DFT results

DFT-PBEsol predicts that elpasolite Rb₂NaCuF₆ has a computed maximum bandgap in the neighbourhood of the Fermi energy of 4.759 eV and a computed energy gap between occupied and unoccupied states of 0.900 eV.

r2SCAN+rVV10 predicts that Zn on the Mg site (4-fold site) in Mg₃Nb₆O₁₁ [P-3m1, #164] (1 in 6) has a computed maximum bandgap in the neighbourhood of the Fermi energy of 0.480 eV and a computed energy gap between occupied and unoccupied states of 0.480 eV.

DFT-HSE06 predicts that Mn on the Cu site in CsCu₃O₂ [P-3m1, #164] (1 in 18) has a computed maximum bandgap in the neighbourhood of the Fermi energy of 1.712 eV, a computed energy gap between occupied and unoccupied states of 1.712 eV, a net magnetic moment of the simulation cell (spin only) of 4 μB and a largest on-site spin moment of 3.620 μB.

DFT-HSE06 gives MgY₂HfO₆ [R3, #146] a computed maximum bandgap in the neighbourhood of the Fermi energy of 6.370 eV and a computed energy gap between occupied and unoccupied states of 6.370 eV.

DFT-HSE06 predicts that Li substituting for Zn (site 4 of 5) in Mg3Zn5S5Se3 [Pm] (1 in 10) (remark: doubtful: a missing or small moment may come from starting with too little spin, or none) has a computed maximum bandgap in the neighbourhood of the Fermi energy of 2.920 eV, a computed energy gap between occupied and unoccupied states of 0.000 eV, a net magnetic moment of the simulation cell (spin only) of 0.000 μB and a largest on-site spin moment of 0.000 μB.

DFT-HSE06 predicts that Sn on the Sb site in Zn₂Si₂As₃Sb [C2, #5] (1 in 4) (remark: doubtful: the moment doesn't fit the electron count, so bands are partly filled on this k-mesh) has a computed maximum bandgap in the neighbourhood of the Fermi energy of 0.776 eV, a computed energy gap between occupied and unoccupied states of 0.000 eV, a net magnetic moment of the simulation cell (spin only) of 0.502 μB and a largest on-site spin moment of 0.150 μB.

DFT-r2SCAN gives a neutral K interstitial in CsK3Au2Sb2 [Pm] (32-atom cell) a computed maximum bandgap in the neighbourhood of the Fermi energy of 1.063 eV and a computed energy gap between occupied and unoccupied states of 0.000 eV.

DFT (LDA) predicts that Ti on the Cd site in orthorhombic CdP₂ (1 in 8) (remark: doubtful) has a computed maximum bandgap in the neighbourhood of the Fermi energy of 0.568 eV. When undoped CdP2 (P43212) is measured, the band gap is 2.02 eV (single crystal, 293 K).